First-principles data

## B2 CsBr, using the CsCl cell parameters
DFT-PBE results
remark: without LO-TO splitting
highest zone-center phonon: 81 cm-1
experiment: unstrained CsBr (Pm-3m): highest zone-centre phonon 76.39 cm⁻¹ (measured phonon dispersion)

## SnGe in R-3m
PET-OMAD-S (machine-learned potential) results
remark: without LO-TO splitting
highest zone-center phonon: 244 cm-1

## Sr2MnVO6 in P4/mmm
PET-OMat-S (machine-learned potential) results
remark: without LO-TO splitting
highest zone-center phonon: 618 cm-1

## zinc-blende GaSb in F-43m, +0.8% uniaxial strain parallel to [001]
PET-OMat-S (machine-learned potential) results
remark: without LO-TO splitting
highest zone-center phonon: 211 cm-1
experiment: unstrained GaSb (zinc blende, F-43m): highest zone-centre phonon 225.6 cm⁻¹ (Raman scattering)

## HgAg3 in Pm-3m
DFT (LDA) results
remark: without LO-TO splitting
highest zone-center phonon: 161 cm-1

## Nb4Cu2O11 in C2/m
DFT-PBEsol results
remark: without LO-TO splitting
highest zone-center phonon: 880 cm-1

## antifluorite Rb2S in Fm-3m, at 1.5 GPa
DFT-PBE results
remark: without LO-TO splitting
highest zone-center phonon: 158 cm-1

## L12 Cu3Au in Pm-3m
PET-OMat-S (machine-learned potential) results
remark: without LO-TO splitting
highest zone-center phonon: 208 cm-1

## PbSnSe2 in R-3m, on the lattice of PbSnS2
DFT-PBE results
remark: without LO-TO splitting
highest zone-center phonon: 155 cm-1

## zinc-blende ZnS in F-43m, +2% (001) biaxial strain, out-of-plane dimension fixed
DFT-PBEsol results
remark: without LO-TO splitting
highest zone-center phonon: 261 cm-1
experiment: unstrained ZnS (F-43m): highest zone-centre phonon 277 cm⁻¹ (Raman scattering at room temperature)

## hexagonal NiS
DFT (LDA) results
remark: without LO-TO splitting
highest zone-center phonon: 309 cm-1
experiment: NiS (R3m): highest zone-centre phonon 370 cm⁻¹ (Raman)

## GaSc5N6 in C2/m
DFT-PBEsol results
remark: without LO-TO splitting
highest zone-center phonon: 651 cm-1

## Mg4SnSiO8 in C2/m
SevenNet-0 (machine-learned potential) results
remark: without LO-TO splitting
highest zone-center phonon: 669 cm-1

## hexagonal close-packed Zr
DFT-PBEsol results
remark: without LO-TO splitting
highest zone-center phonon: 160 cm-1

## Al3Ga2BN6 in Cm
PET-MAD-S 1.6 (machine-learned potential) results
remark: without LO-TO splitting
highest zone-center phonon: 894 cm-1

## AlMgSe2I in P2/m, under +3.6% shear between [001] and [010]
DFT-PBEsol results
remark: without LO-TO splitting
highest zone-center phonon: 387 cm-1

## SnCs4GeCl12 in R-3m
DFT-PBEsol results
remark: without LO-TO splitting
highest zone-center phonon: 318 cm-1

## NaNO2 in Imm2, uniaxial [010] strain of +1.6%, laterally clamped
DFT-PBE results
remark: without LO-TO splitting
highest zone-center phonon: 1287 cm-1
experiment: unstrained NaNO2 (ferroelectric, Imm2): highest zone-centre phonon 1320 cm⁻¹ (298 K, A1 internal mode nu1, only TO modes listed)

## Pb7Se6Te in C2/m
PET-OMat-S (machine-learned potential) results
remark: without LO-TO splitting
highest zone-center phonon: 135 cm-1

## ZnGeN2 in R3m
DFT-PBEsol results
remark: without LO-TO splitting
highest zone-center phonon: 765 cm-1
experiment: ZnGeN2 (Pna21): highest zone-centre phonon 785.9 cm⁻¹ (single crystal, polarized micro-Raman)

## Sc3InN4 in I4/mmm
DFT-r2SCAN results
remark: without LO-TO splitting
highest zone-center phonon: 532 cm-1

## rock-salt TiN in Fm-3m, -0.5% uniaxial strain parallel to [001]
DFT (LDA) results
remark: without LO-TO splitting
highest zone-center phonon: 568 cm-1

## L10 NiFe in P4/mmm
PET-OMat-S (machine-learned potential) results
remark: without LO-TO splitting
highest zone-center phonon: 284 cm-1

## Na2Mg2SiSe in Pmm2
SevenNet-l3i5 (machine-learned potential) results
remark: without LO-TO splitting
highest zone-center phonon: 389 cm-1